compound  space group  method  mean atomic volume [Å^3/atom]  measured
Ca3MoO6  #148  hybrid DFT (HSE06)  14  -
La5RuTe4  I4/m  hybrid DFT (HSE06)  33  -
BaZnO2  P3121  PBE0  17  volume 16.84 Å³/atom (diffraction)
Zr2Si  I4/mcm  DFT (r2SCAN)  19  volume 19.39 Å³/atom (diffraction)
CaCd2Cu  #63  DFT (r2SCAN)  21  -
S3SbSc  #62  HSE06+D3  22  -
SrGa2S4  Cccm  r2SCAN+rVV10  23  -
H6Nb2Zr  #71  r2SCAN+rVV10  8  -
Be4SeTe3  #215  r2SCAN+rVV10  21  -
gamma-AlTi  -  DFT (r2SCAN)  16  -
CTiZr  #12  DFT (r2SCAN)  15  -
Sc5Si2Te  #140  r2SCAN+rVV10  20  -